Computed values

HSE predicts that KLiSc2Te4 [R-3m] has a theoretical smallest valence-to-conduction band separation at the same k-point of 2.15 eV and a bandgap calculated with spin–orbit coupling (SOC) of 1.05 eV.
HSE predicts that perovskite potassium trifluoromagnesate has a theoretical smallest valence-to-conduction band separation at the same k-point of 9.91 eV.
r2SCAN+rVV10 predicts that beryllium telluride [P42/mnm] has a theoretical smallest valence-to-conduction band separation at the same k-point of 2.51 eV. When BeTe (zinc blende, F-43m) is measured, the smallest direct gap is 4.1 eV (300 K, optical reflection).
HSE predicts that CdGa4Sb4Se [R3m] has a theoretical smallest valence-to-conduction band separation at the same k-point of 0.80 eV and a bandgap calculated with spin–orbit coupling (SOC) of 0.56 eV.
HSE06+D3 predicts that W3O7(PO4)F [P1] has a theoretical smallest valence-to-conduction band separation at the same k-point of 2.80 eV, a bandgap calculated with spin–orbit coupling (SOC) of 2.49 eV, a density of 5.91 g/cm3 and a decomposition energy (negative if stable) of 52 meV per atom.
HSE predicts that orthorhombic zinc germanium dinitride has a theoretical smallest valence-to-conduction band separation at the same k-point of 3.28 eV, a bandgap calculated with spin–orbit coupling (SOC) of 3.28 eV, a density of 6.06 g/cm3 and a decomposition energy (negative if stable) of -201 meV per atom. Experiment gives ZnGeN2 (Pna21) a band gap of 3.4 eV (photoluminescence) and a band gap of 3.2 eV.
HSE gives Ba2ZnSe3 [Pnma] a theoretical smallest valence-to-conduction band separation at the same k-point of 2.61 eV and a bandgap calculated with spin–orbit coupling (SOC) of 2.48 eV.
HSE predicts that Sr2PN3 [Cmce] has a theoretical smallest valence-to-conduction band separation at the same k-point of 3.56 eV.
HSE gives BaCr4S7 [P21/c] a theoretical smallest valence-to-conduction band separation at the same k-point of 1.56 eV and a bandgap calculated with spin–orbit coupling (SOC) of 1.55 eV.
HSE predicts that Al3SbTe3 [Pmn21] has a theoretical smallest valence-to-conduction band separation at the same k-point of 2.01 eV and a bandgap calculated with spin–orbit coupling (SOC) of 1.50 eV.
HSE predicts that MgSn(BO3)2 [R-3] has a theoretical smallest valence-to-conduction band separation at the same k-point of 5.93 eV and a bandgap calculated with spin–orbit coupling (SOC) of 5.85 eV.
HSE06+D3 predicts that CaIn2Se4 [R-3m] has a theoretical smallest valence-to-conduction band separation at the same k-point of 0.92 eV and a density of 4.95 g/cm3.
r2SCANh gives TlBi11In20O48 [C2] a theoretical smallest valence-to-conduction band separation at the same k-point of 3.00 eV, a bandgap calculated with spin–orbit coupling (SOC) of 2.83 eV, a density of 7.87 g/cm3 and a decomposition energy (negative if stable) of 113 meV per atom.
HSE gives CaSn(BO3)2 [R-3] a theoretical smallest valence-to-conduction band separation at the same k-point of 6.24 eV.
HSE gives K2TiO2(O2) [Pbcn] a theoretical smallest valence-to-conduction band separation at the same k-point of 5.02 eV, a density of 3.02 g/cm3 and a decomposition energy (negative if stable) of 30 meV per atom.
HSE predicts that Ni5Sb4O15 [P21] has a theoretical smallest valence-to-conduction band separation at the same k-point of 2.31 eV, a density of 5.81 g/cm3 and a decomposition energy (negative if stable) of 101 meV per atom.
HSE predicts that alpha-Na2S2 [P-62m] has a theoretical smallest valence-to-conduction band separation at the same k-point of 2.84 eV.
HSE gives orthorhombic BaF2 [Pnma] a theoretical smallest valence-to-conduction band separation at the same k-point of 9.11 eV and a bandgap calculated with spin–orbit coupling (SOC) of 9.07 eV. In experiments on BaF2 (Fm-3m), the smallest direct gap is 11.0 eV (far-UV reflectance) and the band gap is 10.6 eV.
HSE gives Ca3SnTe5 [I-4m2] a theoretical smallest valence-to-conduction band separation at the same k-point of 0.35 eV and a bandgap calculated with spin–orbit coupling (SOC) of 0.13 eV.
HSEsol gives BaMg16Zn15Te32 [F222] a theoretical smallest valence-to-conduction band separation at the same k-point of 2.50 eV.
HSE gives CsSi3BP4 [C2/m] a theoretical smallest valence-to-conduction band separation at the same k-point of 2.07 eV and a bandgap calculated with spin–orbit coupling (SOC) of 2.05 eV.
HSE06+D3 gives Cs4Zn3As2S2 [C2/m] a theoretical smallest valence-to-conduction band separation at the same k-point of 2.40 eV, a bandgap calculated with spin–orbit coupling (SOC) of 2.27 eV, a density of 4.96 g/cm3 and a decomposition energy (negative if stable) of 18 meV per atom.
HSE predicts that LiZn2PCl2 [I-4m2] has a theoretical smallest valence-to-conduction band separation at the same k-point of 3.24 eV, a density of 3.05 g/cm3 and a decomposition energy (negative if stable) of 20 meV per atom.
HSE predicts that InAlCl4 [Pnna] has a theoretical smallest valence-to-conduction band separation at the same k-point of 5.21 eV and a density of 2.41 g/cm3.